First-principles data

TiV₄W (F4̄3m), -2% isotropic strain within the (001) plane; HSEsol; calculated band gap: 0.0 eV
Cu2InSb2 (P-3m1); HSE06; calculated band gap: 0.0 eV
Al₄C₄Si (P6₃mc); HSE06; calculated band gap: 2.0 eV; vs measured: band gap 2.4 eV (hexagonal, single crystal, UV-Vis-NIR transmittance)
Gd3ScO (Pm-3m), at 3 GPa; PBEsol+SOC (remark: not the ground state); calculated band gap: 0.0 eV